First-principles data

[r²SCAN] Sr2TiRuO6 [No. 123], (100) in-plane biaxial strain of +3.6%, no out-of-plane cell relaxation: net moment = 0.20 μB/atom
[GGA-PBEsol] yavapaiite-type BaMoP2O8, (001) plane strained biaxially by +0.8%: net moment = 0.17 μB/atom
[GGA-PBE] Fe3Pt2Co3 [P-4m2], +1% biaxial strain in the (001) plane, other dimensions held: net moment = 1.78 μB/atom
[LAK] MnFeAs [No. 129]: net moment = 0.00 μB/atom
[HSE03] LiBaPrTeO6 [No. 216] (remark: doubtful): net moment = 0.20 μB/atom
[GGA-PBE] FeCoPdNi [No. 47], -3% uniaxial deformation along [010]: net moment = 1.40 μB/atom; vs measured: unstrained FeCoPdNi (alloy, Fm-3m): saturation moment per atom = 1.453 μB (50 K, isothermal magnetization)
[vdW-DF-cx] Rb2AgMnF6 [No. 225], +1.6% strain along [111], no Poisson relaxation: net moment = 0.40 μB/atom
[LAK] TaFe2B4 [No. 71]: net moment = 0.62 μB/atom
[LDA+U] La2FeScO6 [No. 148] (remark: not the ground state): net moment = 0.50 μB/atom
[WC] Co5Cu [No. 164]: net moment = 1.35 μB/atom
[PW91] FeIrNi2 [Pmm2], at 6 GPa: net moment = 0.96 μB/atom
[PBE+D3(BJ)] InVO2Se2 [No. 187]: net moment = 0.08 μB/atom
[r²SCAN] BaLaNi2S6 [No. 225], lattice fixed to that of CaLaNi2S6: net moment = 0.00 μB/atom
[r²SCAN] Mn5B3O9F [No. 8]: net moment = 0.28 μB/atom
[LDA] Fe5Ni3 [No. 65], (100) in-plane biaxial strain of +2.4%, no out-of-plane cell relaxation (remark: doubtful): net moment = 1.10 μB/atom; vs measured: unstrained Fe0.625Ni0.375 (alloy): saturation moment per atom = 1.914 μB (2 K, mean moment, mainly fcc)
[GGA-PBEsol] Fe3CoPd4Ni4 [Pmm2]: net moment = 1.20 μB/atom